First-principles data

At the GGA-PBE level, HfZrO3S (Pmm2) (on the lattice of HfZrO3Se) (remark: doubtful: it relaxed to a cell whose proportions differ from the given one's by over 8%) shows a calculated Eg^dir of 2.182 eV.

According to PBE+D3, BaPbSn2O6 (I-42m) has an atomic volume of 14.5 Å³/atom.

At the GGA-PBEsol level, Pt3Fe (P4/mmm, No. 123) (+0.5% (001) biaxial strain) shows an electronic DOS in a window of about ±0.4 eV centered on the Fermi energy of 0.947 states/eV per atom, a largest local magnetic moment (spin contribution) of 3.233 μ_B, a strain energy per atom of 0.687 meV per atom and a direction-averaged in-plane stress σip (positive for tension) of 1.507 GPa. Experimentally, unstrained Pt3Fe (Pm-3m) has an ordered moment of 3.3 μB (for Fe).

According to SCAN, Pb3SnO4 (I4mm, No. 107) (under biaxial strain of +2.4% in the (001) plane, other dimensions fixed) has an electron band mass of 0.34 m0.

At the rigid-ion Morse (force field) level, ZrO2 (P42/nmc) (+1.2% biaxial strain in the (001) plane) (remark: doubtful; without LO-TO splitting) shows an ω_max(Γ) of 720 1/cm. In the lab, unstrained ZrO2 (tetragonal, P42/nmc) shows a highest zone-centre phonon of 648 cm⁻¹ (powder, Raman spectroscopy).

According to optB86b-vdW, TiZrO4 (P-4m2) has an atomic volume of 10.6 Å³/atom.

According to MACE-MPA-0 (machine-learned potential), MgHgPtGd (F-43m, No. 216) (pressurized to 3 GPa) has an atomic volume of 20.7 Å³/atom.

According to GGA-PBEsol, half-Heusler ScNiSb (F-43m) (remark: doubtful: the gap is so narrow that the bands may be inverted) has an electron band mass of 0.81 m0.

According to PW91, WVO5 (Amm2, No. 38) (at the lattice parameters of SnWO5) has a net spin moment of 0.13 Bohr magnetons per atom.

According to GGA-PBEsol, corundum-type In2O3 (R-3c, No. 167) has an atomic volume of 12.7 Å³/atom. Measurements on it find a volume of 12.61 Å³/atom (diffraction).

According to PBE+U, Ca2ZrVO6 (P-1) has a net spin moment of 0.00 Bohr magnetons per atom.

At the GGA-PBE level, a freestanding sheet of ordered InSe0.75S0.25 (remark: doubtful) shows an IP of 6.06 eV.

At the r²SCAN level, Ti2CaBaO6 (P4/mmm, No. 123) (pressurized to 8 GPa) shows an electron band mass of 0.60 m0.

According to GGA-PBE, GaIn5AsP2Sb3 (Pm, No. 6) has an atomic volume of 30.8 Å³/atom.

At the PBE+D3(BJ) level, MgCaCl4 (C2/m, No. 12) ([010] axis strained uniaxially by +2%) shows a calculated electronic band gap of 4.99 eV.

At the rev-vdW-DF2 level, CaInNH2 (P-6m2) (at 2 GPa) shows a volume change of -11.44 %.